Computed values

Within DFT-PBE, a two-dimensional structure of CuI is found to have an ionization potential of 4.77 eV. AuLi₂Mg₃ [P3̄m1] (+1.5% (101̄0) biaxial strain, out-of-plane dimension fixed) was studied in DFT-PBEsol, where its density of states within about 0.2 eV of the Fermi level equals 0.345 states/eV per atom, its energy relative to the unstrained cell equals 2.542 meV/atom and its mean in-plane stress, positive in tension equals 1.652 GPa. Measurements on Al0.5In0.5N (alloy, wurtzite, P63mc) find an optical gap of 2.56 eV (film, sputtered on sapphire, degenerate n-type 10^20-10^21 cm-3, Burstein-Moss shifted). InAlN2 [P3m1] (+1.5% biaxial strain in the (0001) plane) was studied in HSE06@PBE, where its calculated band gap equals 1.76 eV. Within PET-OMAD-S (machine-learned potential), GaIn₂PSb₂ [I4̄m2] (-2% [001] uniaxial strain) is found to have a volume of 29.2 Å³ per atom. Within revPBE+D3(BJ), α-OSn [P4/nmm] (+1.6% (001) biaxial strain, out-of-plane dimension fixed) (remark: without LO-TO splitting) is found to have a top optical phonon of 506 cm⁻¹. Within revTPSS, NTi (+2.25% (001) biaxial strain, out-of-plane dimension fixed) is found to have a density of states within about 0.2 eV of the Fermi level of 0.441 states/eV per atom, a mean Fermi velocity of 6.847 10⁵ m/s, an energy relative to the unstrained cell of 18.23 meV/atom and a mean in-plane stress, positive in tension of 14.59 GPa. AgCl₂Li [R3̄m] was studied in LAK (remark: doubtful: it includes the strain energy of another functional's geometry), where its energy of formation equals -1.46 eV per atom. Experiment gives O3SrTi (I4/mcm) a volume of 11.84 Å³/atom (diffraction). Within DFT (r2SCAN), tetragonal O₃SrTi is found to have a volume of 11.9 Å³ per atom. GeSc₂SeTe₃ [R3m] was studied in DFT (r2SCAN), where its density of states within about 0.2 eV of the Fermi level equals 0.230 states/eV per atom. Within DFT-PBEsol, Cu₂Ga₂S₃Se [Pc] is found to have a density of 4.814 g/cm³, a mean distance to the nearest neighbour of 2.289 Å, a lattice constant a of 6.515 Å, a lattice constant b of 7.575 Å, a lattice constant c of 6.531 Å and a β of the conventional cell of 109.0 °. Within SevenNet-l3i5 (machine-learned potential), HfN₄Ti₂Zr [Pmmm] is found to have a lowest optical phonon at the zone centre (negative if imaginary) of 125.4 cm⁻¹. Within PW91, Ga₂Ni₃Sn₂ [Cm] (-1% [100] uniaxial strain) is found to have a calculated band gap of 0.00 eV. Within DFT-PBE, AgCd [P6̄m2] is found to have a lattice constant a of 3.082 Å, a lattice constant c of 4.763 Å, a density of 9.338 g/cm³ and a mean distance to the nearest neighbour of 2.973 Å. Within PBEsol+SOC, B₆La [Pm3̄m] is found to have a lowest optical phonon at the zone centre (negative if imaginary) of 186.3 cm⁻¹. Within rSCAN, Se₃TeW₂ [P3m1] (remark: doubtful: it includes the strain energy of another functional's geometry) is found to have an energy of formation of -0.44 eV per atom. Within DFT-PBEsol, GeSi₃ [Cm] is found to have a volume of 20.8 Å³ per atom. Within PET-OMat-S+D3(BJ) (machine-learned potential), WMoS2Se2 [P3m1] (-2% uniaxial strain along [11-20]) is found to have an energy relative to the unstrained cell of 4.620 meV/atom and a uniaxial stress, positive in tension of -4.069 GPa. Within DFT-PBE, AuCu₂In [F4̄3m] is found to have a volume of 16.1 Å³ per atom. InN₅Sc₂Y₂ [R3m] was studied in SevenNet-l3i5 (machine-learned potential), where its shear modulus (Hill average) equals 98.49 GPa, its Young's modulus (Hill average) equals 250.1 GPa, its elastic constant C11 equals 324.3 GPa, its elastic constant C12 equals 119.3 GPa, its elastic constant C13 equals 104.5 GPa and its elastic constant C33 equals 322.4 GPa. Within DFT-PBEsol, HfWNbC3 [P3m1] is found to have a density of states within about 0.2 eV of the Fermi level of 0.356 states/eV per atom. Within rev-vdW-DF2, ReSnTe₄ [P6̄m2] is found to have a density of 7.947 g/cm³, a mean distance to the nearest neighbour of 2.895 Å, a lattice constant a of 3.703 Å, a lattice constant c of 14.35 Å and a mean distance from the Te site to its 3 nearest neighbours of 2.895 Å. Ag₃Pd₃Sn₂ [Pmm2] (under biaxial strain of -2.4% in the (100) plane) was studied in rSCAN, where its volume equals 16.8 Å³ per atom. C₂Ge₃Si [P3m1] (pressurized to 1 GPa) was studied in DFT (LDA), where its volume equals 14.3 Å³ per atom. InN₄ScY₂ [I4/mmm] was studied in DFT-PBE (remark: without LO-TO splitting), where its top optical phonon equals 501 cm⁻¹.